| Compound | Symmetry | System | Functional | Remark | Volume [Å³ per atom] | observed |
|---|---|---|---|---|---|---|
| ordered Cd0.5Zn0.5Se0.5Te0.5 | P4/nmm, #129 | - | PET-MAD-S 1.6 (machine-learned potential) | - | 23.3 | - |
| Al5NiNbTa | Pmm2, #25 | - | optPBE-vdW | - | 15.6 | - |
| In5Cu | P4/mmm, #123 | - | vdW-DF3-opt1 | - | 23.1 | - |
| Pb4SSe2Te | R3m | R3m order with 20% unlike pairs | SevenNet-l3i5 (machine-learned potential) | - | 30.6 | - |
| In4BSb5 | R-3m, #166 | - | HSE06 | - | 25.5 | - |
| Ga5IrU | P4/mmm, #123 | uniaxial strain ∥ [100]: +1.5% | SevenNet-0 (machine-learned potential) | - | 18.4 | unstrained Ga5IrU (P4/mmm): volume 17.96 Å³/atom (diffraction) |
| ordered Sc0.4In0.4Al0.2N | R3m, #160 | R3m-ordered, unlike-pair fraction 12% | PBEsol | - | 11.2 | - |
| ordered Hf2Mo0.5W0.5Pb | P4/mmm, #123 | +1% (100) biaxial strain | PBEsol | - | 20.1 | - |
| C7H7BrO4 | P-1, #2 | - | HSE06+D3 | - | 10.7 | - |
| In2Ni4Au3 | C2/m, #12 | - | HSE06 | - | 14.8 | - |
| Mo2Hf3C2N3 | R3m, #160 | pressurized to 5 GPa | BEEF-vdW | - | 11.3 | - |
| Au2Rh2Ca4CN | I4/mmm, #139 | - | MACE-MPA-0 (machine-learned potential) | - | 19.8 | - |
| TeS2 | R-3m | - | optPBE-vdW | - | 26.2 | - |
| CuPd5 | Cmmm, #65 | - | PBEsol | - | 14.1 | - |
| Sn2In2O5 | P-3m1, #164 | - | r2SCAN+rVV10 | - | 14.5 | - |
| Ir2Ni3 | I4/mmm | - | revTPSS | - | 11.9 | - |
| Sn3HfS6Se2 | P3m1, #156 | -1.5% (10-10) biaxial strain | rev-vdW-DF2 | - | 23.1 | - |
| ordered Pd4Te0.5Se0.5 | C2, #5 | - | r2SCAN | - | 16.1 | - |
| BiZrSrNaO6 | F-43m, #216 | - | MACE-MPA-0 (machine-learned potential) | - | 14.7 | - |
| AlAu4U | F-43m, #216 | - | r2SCAN | - | 20.0 | - |
| ordered Zr0.75Ti0.25Se2 | Cmmm, #65 | uniaxial strain ∥ [010]: +1.5% | PBEsol | - | 25.2 | - |
| bismuth oxyselenide | I4/mmm, #139 | uniaxial strain ∥ [100]: -0.75% | HSE06 | - | 18.3 | unstrained Bi2O2Se (I4/mmm): volume 18.49 Å³/atom (diffraction) |
| diantimony tritelluride | R-3c, #167 | uniaxial strain ∥ [1-100]: -2% | r2SCAN | - | 39.1 | unstrained Sb2Te3 (R-3m): volume 31.97 Å³/atom (302 K, diffraction) |
| Co2Mg4YSr | Amm2, #38 | - | r2SCAN | doubtful: a missing or small moment may come from starting with too little spin, or none | 21.8 | - |
| ZnPtF6 | P-31c | - | HISS | - | 12.5 | ZnPtF6 (R-3): volume 12.37 Å³/atom (diffraction) |
| Cu2PtY3Mg3 | P-62m, #189 | pressurized to 4 GPa | LDA | - | 19.2 | - |
| Al3Ir2Nb | P4/mmm, #123 | - | PET-OMat-S (machine-learned potential) | - | 14.8 | - |
| Co3Ge | Cmcm, #63 | spin-restricted | r2SCAN | - | 10.9 | - |
| Pt2Mg | Pnma, #62 | - | PBEsol | - | 15.2 | - |
| KSeO4 | P-1, #2 | uniaxial strain ∥ [100]: +1.5% | PET-MAD-S 1.6 (machine-learned potential) | - | 17.1 | - |
| ordered Mg0.5Cd0.5O | P4/nmm, #129 | - | SOGGA | - | 11.4 | - |
| Ga3Sc2 | Immm, #71 | +1.5% (100) biaxial strain | r2SCAN | - | 19.1 | - |